Simulation summary

SCAN0 predicts that BeCu2SiTeSe3 in P1 (P1 ordering, 67% unlike pairs) has a computed Eg of 2.67 eV.

optB88-vdW predicts that MnPtNi2 in P4/mmm (under 2.5 GPa pressure) has a mean density of states in a window of roughly ±0.2 eV centred on EF of 1.021 states/eV per atom, a mean carrier speed at the Fermi energy of 2.800 10⁵ m/s, an electron spin polarization in an energy window around EF of 11.23 % and a largest on-site spin moment of 3.316 μB.

HSE06+D3 gives Ga6Al2Se5S3 in P3m1 (under 1 GPa pressure) a mean atomic volume of 23.0 Å3/atom.

LDA gives HgTcF6 in C2/m ([001], [010] shear strain component = +1.12%) a computed Eg of 0.00 eV.

PET-OMat-S (machine-learned potential) predicts that SnSi4Ge4C in Cm (ε_biax = +0.75% in the (100) plane) has a strain energy Es of 1.119 meV/atom and an average in-plane stress (tensile positive) of 1.163 GPa.

HSE predicts that stannite Cu2CdGeTe4 has a computed Eg of 0.75 eV.

GGA-PBEsol predicts that Ag5Au3 in P2/m has a mean density of states in a window of roughly ±0.2 eV centred on EF of 0.255 states/eV per atom, an arithmetic mean of the Voigt and Reuss shear moduli of 34.92 GPa, an aggregate Young's modulus Y (VRH) of 96.67 GPa, a Poisson's ratio (Voigt–Reuss–Hill average) of 0.384, a polycrystalline longitudinal elastic wave velocity vl of 3.644 km s⁻¹ and a speed of sound (shear waves, polycrystal) of 1.579 km s⁻¹.

HSE gives NaAgI6 in P-1 a computed Eg of 0.88 eV.

MS-PBEl gives V2W4C3N3 in P3m1 a mean atomic volume of 9.9 Å3/atom.

HISS gives Y3PdNiCuSi3 in P-6 (ε_biax = +1.2% in the (0001) plane) a computed Eg of 0.00 eV.

GGA-PBEsol predicts that BaNiGe2 in Cmcm (at the lattice parameters of CaNiGe2) has a K0 of 141 GPa.

CHGNet 0.3.0+D3(BJ) (machine-learned potential) gives Fe4Si3Ge3 in C222 (-0.75% uniaxial strain along [001]) a strain energy Es of 0.261 meV/atom and a uniaxial stress (+ tensile, − compressive) of -0.980 GPa.

r²SCAN+SOC predicts that ScVNO in P4/mmm has a magnetic moment of 0.00 μ_B/atom.

WC gives VS in P63mc (moments aligned in the same direction) a mean atomic volume of 19.1 Å3/atom. Experimentally, VS (P63/mmc) has a volume of 14.21 Å³/atom (diffraction).

SevenNet-l3i5 (machine-learned potential) gives LaAuCuGa2 in P4/nmm an E_f of -0.59 eV/atom.

r²SCAN predicts that Sc2AlNbO7 in C2/m (C2/m ordering, 0% unlike pairs) has a mean atomic volume of 13.3 Å3/atom.